Calculated properties

According to r²SCAN, strontium chloride (SrCl2) (Pnnm) has an atomic volume of 32.9 Å3/atom. Experimentally, SrCl2 (Fm-3m) has a volume of 28.23 Å³/atom (diffraction).
At the r2SCAN+rVV10 level, BiO6RhRu (P2_1/m) (spin polarisation off) shows an atomic volume of 11.6 Å3/atom.
At the r2SCAN+rVV10 level, F2NbTe (C2/m) shows an atomic volume of 18.6 Å3/atom.
At the r2SCAN+U+rVV10 level, CoO3Sb (P4/nmm) shows an atomic volume of 12.9 Å3/atom.